Simulation summary

Li6FeCl8 in Fm-3m; r2SCAN; average volume per atom: 17.9 Å^3/atom
Fe1 Li2 O6 Sb1 in #146; r²SCAN+U; average volume per atom: 10.3 Å^3/atom
Au1 Cs1 P2 in #12; r²SCAN+rVV10; average volume per atom: 28.6 Å^3/atom
Co3 Yb1 in #166; r2SCAN; average volume per atom: 14.3 Å^3/atom
Fe1 O5 V2 in #1; r²SCAN+U; average volume per atom: 10.1 Å^3/atom
CrAsTe in Pmn21; PBE; average volume per atom: 22.2 Å^3/atom
B1 Fe1 Re1 in #62, no spin; r2SCAN; average volume per atom: 9.8 Å^3/atom
Nb1 O6 Pb2 Sc1 in #8; r²SCAN+rVV10; average volume per atom: 13.7 Å^3/atom
Al5 Ni2 Y1 in #71; PBE; average volume per atom: 16.4 Å^3/atom
Cs2 Pt1 Te2 in #71; optB86b-vdW; average volume per atom: 37.4 Å^3/atom
Ag3 F18 Lu5 in #174; HSE06; average volume per atom: 12.9 Å^3/atom
Cd1 Li2 S4 Si1 in #121; HSEsol; average volume per atom: 20.0 Å^3/atom
Cl1 F1 In2 in #11; r²SCAN+rVV10; average volume per atom: 24.4 Å^3/atom
Co1 Ge2 La1 in #63; r2SCAN; average volume per atom: 19.2 Å^3/atom
O3 V2 in #15; r²SCAN+U+rVV10; average volume per atom: 10.1 Å^3/atom; vs lab value: volume 10.01 Å³/atom (diffraction)
Ba3 Mg1 O4 in #11; r2SCAN; average volume per atom: 18.0 Å^3/atom
vacancy-ordered double perovskite Rb2SnBr6 in Fm-3m; vdW-DF-cx; average volume per atom: 33.5 Å^3/atom
Fe3O4 in Cm; r²SCAN+U; average volume per atom: 10.7 Å^3/atom; vs lab value: Fe3O4 (Fd-3m): volume 10.57 Å³/atom (293 K, diffraction)
Cr1 F3 Ir2 Mn1 O5 in #14; r²SCAN+U; average volume per atom: 11.1 Å^3/atom
Gd2 P4 Y3 in #166; r²SCAN+rVV10; average volume per atom: 24.9 Å^3/atom
F6 Gd1 Rb3 in #14; r²SCAN+rVV10; average volume per atom: 20.7 Å^3/atom
F4 Li1 Tl1 in #65; r2SCAN; average volume per atom: 12.9 Å^3/atom
Al1 O4 Rb1 Ti1 in #173; r2SCAN; average volume per atom: 17.1 Å^3/atom
B6 Gd1 Sc1 Ta2 in #38; r2SCAN; average volume per atom: 11.2 Å^3/atom